Calculated properties

[hybrid DFT (HSE06)] MgHg5SeTe5 (space group #156): computed band gap = 0.19 eV
[hybrid DFT (HSE06)] 27H-carborundum, -0.5% [11-20] uniaxial strain: computed band gap = 2.81 eV; vs experiment: unstrained SiC (2H, P63mc): band gap 3.3 eV (298 K, indirect, approximate)
[hybrid DFT (HSE06)] Ta5Mn4Rh (space group #123): computed band gap = 0.00 eV
[DFT-PBEsol] ordered In0.75Ga0.25N (space group #166), external pressure of 7.5 GPa: computed band gap = 0.60 eV
[hybrid DFT (HSE06)] Ca3PbSe4 (space group #139): computed band gap = 1.96 eV
[DFT-PBEsol] Pt3Ni2CuAl6 (space group #65), (001) plane strained biaxially by -0.75%: computed band gap = 0.00 eV
[HSE03] β-tungsten monoboride, (001) plane strained biaxially by +2.4%: computed band gap = 0.00 eV; vs experiment: unstrained WB (Cmcm): band gap 0 eV (a metal, no gap)
[PBEsol+DMFT] Co5CuP (space group #123): computed band gap = 0.00 eV
[DFT (r2SCAN)] Sr2CuSb2O8 (space group C2/m), on the lattice of Sr2CuP2O8 (remark: doubtful: two programs disagree under PBEsol): computed band gap = 1.07 eV
[TM] Ni9AuSn2 (space group P4/mmm): computed band gap = 0.00 eV
[WC] Ge3SeTe2 (space group #139) (remark: doubtful: the gap is so narrow that the bands may be crossed or inverted): computed band gap = 0.04 eV
[HSE03] HfFePd6 (space group #123), lattice fixed to that of HfTiPd6: computed band gap = 0.00 eV